{"compound": "CsZn4Ga3Al2Te3Se9", "space_group": "P1", "method": "HSE06", "calculated Eg (direct) [eV]": 2.82, "calculated band gap in the presence of spin-orbit coupling [eV]": 2.66}
{"compound": "Cu₂SrO₄", "space_group": "#88", "method": "HSE06", "calculated Eg (direct) [eV]": 2.31}
{"compound": "half-Heusler MgLiN", "observed": "MgLiN (alloy, Fm-3m): band gap 3.3 eV; MgLiN (antifluorite type): density 2.41 g/cm³", "method": "HSE06", "calculated Eg (direct) [eV]": 3.70, "mass density [g/cc]": 2.48, "energy above the convex hull of competing phases [meV per atom]": -71}
{"compound": "brannerite-type MgV2O6", "space_group": "C2/m", "method": "r²SCAN+U", "calculated Eg (direct) [eV]": 3.03}
{"compound": "SrI₂", "space_group": "#136", "observed": "SrI2 (Pbca): density 4.55 g/cm³", "method": "HSE06", "calculated Eg (direct) [eV]": 4.83, "calculated band gap in the presence of spin-orbit coupling [eV]": 4.72, "mass density [g/cc]": 3.82, "energy above the convex hull of competing phases [meV per atom]": 23}
{"compound": "MgSiF6", "space_group": "R-3", "method": "HSE06", "calculated Eg (direct) [eV]": 10.45}
{"compound": "Ni3(PO4)2", "space_group": "Cmce", "observed": "Ni3(PO4)2 (P21/c): band gap 4.74 eV (powder, diffuse reflectance)", "method": "HSE06", "calculated Eg (direct) [eV]": 5.07, "mass density [g/cc]": 4.83, "energy above the convex hull of competing phases [meV per atom]": 41}
{"compound": "LiAs₃O₈", "space_group": "#14", "method": "HSE06", "calculated Eg (direct) [eV]": 3.01, "calculated band gap in the presence of spin-orbit coupling [eV]": 3.01}
{"compound": "Cs7Rb2Ag3As2I6", "space_group": "R-3m", "method": "HSE06", "calculated Eg (direct) [eV]": 2.44, "calculated band gap in the presence of spin-orbit coupling [eV]": 2.28}
{"compound": "MnSnO4", "space_group": "Cmmm", "method": "HSE06", "calculated Eg (direct) [eV]": 2.37, "mass density [g/cc]": 6.22, "energy above the convex hull of competing phases [meV per atom]": 60}
{"compound": "Zn7In5N8", "space_group": "P3m1", "method": "HSE06", "calculated Eg (direct) [eV]": 0.34}
{"compound": "KVO₅Se", "space_group": "#4", "method": "HSE06", "calculated Eg (direct) [eV]": 4.24, "calculated band gap in the presence of spin-orbit coupling [eV]": 4.21}
{"compound": "MgSi₂C₂", "space_group": "#166", "method": "HSE06", "calculated Eg (direct) [eV]": 3.21}
{"compound": "Y₃Si₆N₁₁", "space_group": "#100", "method": "HSE06", "calculated Eg (direct) [eV]": 4.38, "mass density [g/cc]": 4.13, "energy above the convex hull of competing phases [meV per atom]": -47}
{"compound": "fluorite-type MgF2", "space_group": "Fm-3m", "observed": "MgF2 (P42/mnm): band gap 12.4 eV (reflectance)", "method": "HSE06", "calculated Eg (direct) [eV]": 9.50}
{"compound": "Ga₃BAs₄", "space_group": "#121", "method": "HSE06", "calculated Eg (direct) [eV]": 1.64}
{"compound": "TaGaF₆", "space_group": "#13", "method": "HSE06", "calculated Eg (direct) [eV]": 5.06, "calculated band gap in the presence of spin-orbit coupling [eV]": 4.94}
{"compound": "K2NiF4-type AlNdCaO₄", "space_group": "#107", "method": "HSE06", "remark": "4f levels left out", "calculated Eg (direct) [eV]": 5.16}
{"compound": "ZnNiF6", "space_group": "R-3", "method": "HSE06", "calculated Eg (direct) [eV]": 3.69}
{"compound": "TaMgTl₃K₈O₃F₁₂", "space_group": "#107", "method": "HSE06", "calculated Eg (direct) [eV]": 4.56}
{"compound": "GaLiRb₂As₂", "space_group": "#72", "method": "HSE06+D3", "calculated Eg (direct) [eV]": 2.02, "calculated band gap in the presence of spin-orbit coupling [eV]": 1.81, "mass density [g/cc]": 4.42, "energy above the convex hull of competing phases [meV per atom]": 8}
{"compound": "MoSnTiO₇", "space_group": "#11", "method": "HSE06", "calculated Eg (direct) [eV]": 3.55, "calculated band gap in the presence of spin-orbit coupling [eV]": 3.21}
{"compound": "ScCsTeSe", "space_group": "#164", "method": "HSE06", "calculated Eg (direct) [eV]": 1.78, "calculated band gap in the presence of spin-orbit coupling [eV]": 0.78}
{"compound": "Hf₄Y₂BaSe₁₂", "space_group": "#12", "system": "without spin polarization", "method": "r²SCAN+rVV10", "calculated Eg (direct) [eV]": 2.03}
{"compound": "TlAg₂Cu₂Na₇As₄", "space_group": "#8", "method": "HSE06", "calculated Eg (direct) [eV]": 0.94, "calculated band gap in the presence of spin-orbit coupling [eV]": 0.46}
{"compound": "Ca₂GeO₄", "space_group": "#62", "method": "HSE06", "calculated Eg (direct) [eV]": 5.56, "calculated band gap in the presence of spin-orbit coupling [eV]": 5.46}
{"compound": "Nb₆Mg₃O₁₁", "space_group": "#164", "method": "r²SCAN0", "calculated Eg (direct) [eV]": 2.66, "mass density [g/cc]": 5.76, "energy above the convex hull of competing phases [meV per atom]": -37}
{"compound": "Ba4Ce3O9(O2)", "space_group": "P-1", "method": "HSE06", "calculated Eg (direct) [eV]": 3.71, "calculated band gap in the presence of spin-orbit coupling [eV]": 3.58}
{"compound": "Hf₃SiO₈", "space_group": "#121", "method": "HSE06", "calculated Eg (direct) [eV]": 6.57, "calculated band gap in the presence of spin-orbit coupling [eV]": 6.31}
{"compound": "K3Ag3Bi2", "space_group": "R-3m", "method": "HSE06", "calculated Eg (direct) [eV]": 1.59}
{"compound": "NiRaC₂", "space_group": "#129", "method": "HSE06", "calculated Eg (direct) [eV]": 0.95}
{"compound": "MoSi₇Se₈S₇F", "space_group": "#1", "method": "HSE06", "calculated Eg (direct) [eV]": 2.71}